r²SCAN run on Ru2Ir (space group P-3m1) finished: unit cell dimension a = 2.718 Å, unit cell dimension c = 12.95 Å, theoretical density = 15.81 g/cm^3, average nearest-neighbor distance ⟨d_NN⟩ = 2.646 Å, minimum nearest-neighbour distance = 2.633 Å
r²SCAN run on In4GaAs3Sb2 (space group R3m), Ge substituting for As (site 3 of 3), 1 in 12 finished: unit cell dimension a = 4.369 Å, unit cell dimension c = 54.35 Å, mean dopant–neighbour distance over the 4 closest atoms = 2.562 Å, relative change in mean atomic volume = -0.251 %
r²SCAN run on AuCu2Zn (space group I4/mmm) finished: unit cell dimension a = 3.803 Å, unit cell dimension c = 7.497 Å
r²SCAN run on Al3CuGe2Mg3 (space group P31m), antimony atom occupying a germanium lattice site (Sb_Ge), sublattice concentration 1/6 finished: unit cell dimension a = 6.745 Å, unit cell dimension c = 4.041 Å, mean dopant–neighbour distance over the 9 closest atoms = 2.909 Å, relative change in mean atomic volume = 2.703 %
r²SCAN+rVV10 run on AlGeTe3 (space group Cmc21) finished: unit cell dimension a = 4.051 Å, lattice constant b = 21.55 Å, unit cell dimension c = 6.910 Å, theoretical density = 5.312 g/cm^3, average nearest-neighbor distance ⟨d_NN⟩ = 2.661 Å, avg. interlayer spacing = 10.77 Å
r²SCAN run on In7P6As (space group R3m), S substituting for P (site 6 of 6), 5.56% S finished: unit cell dimension a = 4.211 Å, unit cell dimension c = 71.93 Å, mean dopant–neighbour distance over the 4 closest atoms = 2.649 Å, relative change in mean atomic volume = 0.775 %
HSE06 run on Ca2LaNbO6 (space group R3) finished: unit cell dimension a = 5.759 Å, unit cell dimension c = 14.99 Å
r²SCAN run on AgBHg2S4 (space group Pmn21), indium atom occupying a mercury lattice site (In_Hg), sublattice concentration 1/8 finished: unit cell dimension a = 7.811 Å, lattice constant b = 6.623 Å, unit cell dimension c = 6.509 Å, mean dopant–neighbour distance over the 4 closest atoms = 2.538 Å, relative change in mean atomic volume = 1.089 %
PBEsol run on inverse perovskite AlCCe3 finished: unit cell dimension a = 4.854 Å
r²SCAN run on Al3In5Sb8 (space group Pm) finished: unit cell dimension a = 7.848 Å, lattice constant b = 4.533 Å, unit cell dimension c = 15.04 Å
PBEsol run on Al2CePd2 (space group Cmme), silver atom occupying a palladium lattice site (Ag_Pd) (4-fold site), sublattice concentration 1/12 finished: unit cell dimension a = 6.024 Å, lattice constant b = 5.988 Å, unit cell dimension c = 10.35 Å, mean dopant–neighbour distance over the 4 closest atoms = 2.558 Å, relative change in mean atomic volume = 0.589 %
r²SCAN run on Ba3O7Sn2 (space group I4/mmm), tantalum atom occupying a tin lattice site (Ta_Sn), sublattice concentration 1/4 finished: unit cell dimension a = 4.168 Å, unit cell dimension c = 21.88 Å, mean dopant–neighbour distance over the 6 closest atoms = 2.004 Å, relative change in mean atomic volume = 2.412 %
HSE06 run on CrH5Rb2 (space group P4/mmm), cobalt atom occupying a chromium lattice site (Co_Cr), sublattice concentration 1/4 (remark: not the ground state) finished: unit cell dimension a = 6.252 Å, unit cell dimension c = 3.617 Å, mean dopant–neighbour distance over the 6 closest atoms = 1.595 Å, relative change in mean atomic volume = -2.844 %
PBEsol run on Bi2Cl9Cs3 (space group P321) finished: unit cell dimension a = 7.616 Å, unit cell dimension c = 9.414 Å
r²SCAN run on GaNiTi (space group P-62m) finished: unit cell dimension a = 6.702 Å, unit cell dimension c = 3.157 Å, theoretical density = 7.151 g/cm^3, average nearest-neighbor distance ⟨d_NN⟩ = 2.482 Å, minimum nearest-neighbour distance = 2.404 Å; vs observed: a = 6.798, c = 3.167 Å (diffraction)
HSE06 run on O4Pb3 (space group Pbam), boron atom occupying an oxygen lattice site (B_O) (4-fold site), sublattice concentration 1/16 (remark: doubtful: the cell may not be fully relaxed) finished: unit cell dimension a = 7.301 Å, lattice constant b = 10.06 Å, unit cell dimension c = 3.482 Å, mean dopant–neighbour distance over the 4 closest atoms = 2.482 Å, relative change in mean atomic volume = 4.597 %